1. N<sub>2</sub>NiZr<sub>2</sub> (No. 139): PBEsol E<sub>f</sub> -1.55 eV atom⁻¹
2. sulvanite-type Cu<sub>3</sub>Te<sub>4</sub>V (No. 215): r2SCAN+rVV10 E<sub>f</sub> -0.28 eV atom⁻¹
3. spinel MgTe<sub>4</sub>Y<sub>2</sub>: r2SCAN+rVV10 E<sub>f</sub> -1.49 eV atom⁻¹
4. CrSnAsO6 (P42nm): r2SCAN+U E<sub>f</sub> -1.85 eV atom⁻¹
5. F<sub>2</sub>FeNbNiO<sub>4</sub> (No. 6): r2SCAN+U E<sub>f</sub> -2.39 eV atom⁻¹
6. LiN<sub>3</sub>V<sub>2</sub> (No. 12): r2SCAN E<sub>f</sub> -1.13 eV atom⁻¹
7. rock-salt OTi: r2SCAN E<sub>f</sub> -2.51 eV atom⁻¹ [observed: formation enthalpy = -519 kJ/mol, or -2.69 eV/atom (cubic, 298 K)]
8. orthorhombic O<sub>5</sub>Tb<sub>2</sub>Ti: r2SCANh E<sub>f</sub> -3.78 eV atom⁻¹
9. CaFe<sub>2</sub>O<sub>4</sub> (No. 62): r2SCAN E<sub>f</sub> -2.14 eV atom⁻¹ [observed: formation enthalpy = -1480 kJ/mol (298 K, thermochemical tables)]
10. Cu<sub>2</sub>PtSc<sub>3</sub> (No. 164): r2SCAN E<sub>f</sub> -0.66 eV atom⁻¹
11. GaNaSe<sub>4</sub>Zn<sub>2</sub> (No. 121): r2SCAN E<sub>f</sub> -0.88 eV atom⁻¹
12. cubic Laves phase HfNi<sub>2</sub>: r2SCAN E<sub>f</sub> -0.47 eV atom⁻¹
13. CsGeSe<sub>4</sub>Sm (No. 19): r2SCAN+rVV10 E<sub>f</sub> -1.37 eV atom⁻¹
14. N<sub>2</sub>Ti<sub>2</sub>Zr (No. 164): r2SCAN E<sub>f</sub> -1.54 eV atom⁻¹
15. MnS<sub>6</sub>Ti<sub>2</sub> (No. 164): r2SCAN+U E<sub>f</sub> -1.09 eV atom⁻¹
16. Al<sub>10</sub>Ru<sub>2</sub>Y (No. 63): r2SCAN E<sub>f</sub> -0.56 eV atom⁻¹
17. C<sub>2</sub>HfNb (No. 166): r2SCAN E<sub>f</sub> -0.88 eV atom⁻¹
18. Ta4GaC3 (P63/mmc): r2SCAN E<sub>f</sub> -0.66 eV atom⁻¹
19. titanite-type AlCaFO<sub>4</sub>Si: r2SCANh E<sub>f</sub> -3.46 eV atom⁻¹ [observed: formation enthalpy = -3.541 eV/atom (298.15 K, thermodynamic retrieval using the calorimetric entropy)]
20. Ge<sub>2</sub>Se<sub>3</sub> (No. 166): r2SCAN+rVV10 E<sub>f</sub> -0.20 eV atom⁻¹
21. Rh<sub>4</sub>ThZn<sub>3</sub> (No. 166): r2SCAN E<sub>f</sub> -0.60 eV atom⁻¹
22. F<sub>5</sub>OSn<sub>2</sub> (No. 2), spin polarization neglected: r2SCAN+rVV10 E<sub>f</sub> -2.54 eV atom⁻¹
23. BaSn(PO4)2 (C2/m): r2SCAN E<sub>f</sub> -2.59 eV atom⁻¹
24. MnCo5Ga6 (Immm): r2SCAN E<sub>f</sub> -0.17 eV atom⁻¹
25. InS<sub>6</sub>Sc<sub>3</sub> (No. 141): HSE06 E<sub>f</sub> -1.78 eV atom⁻¹
26. GeY<sub>2</sub> (No. 62): r2SCAN E<sub>f</sub> -0.76 eV atom⁻¹
27. O<sub>6</sub>OsSr<sub>2</sub>Zn double perovskite: r2SCAN E<sub>f</sub> -2.15 eV atom⁻¹
28. AlF<sub>6</sub>LiMg (No. 150): r2SCAN+rVV10 E<sub>f</sub> -3.76 eV atom⁻¹
29. As<sub>8</sub>Te<sub>3</sub> (No. 166): r2SCAN E<sub>f</sub> 0.06 eV atom⁻¹
30. ZnCr2Te4 (Fd-3m): r2SCAN E<sub>f</sub> -0.49 eV atom⁻¹
31. B<sub>4</sub>Mg (No. 62): r2SCAN+rVV10 E<sub>f</sub> -0.17 eV atom⁻¹ [observed: formation enthalpy = -25.1 kcal/mol (298 K, high-temperature equilibrium)]
32. TaVO4 (I41md): r2SCAN E<sub>f</sub> -2.94 eV atom⁻¹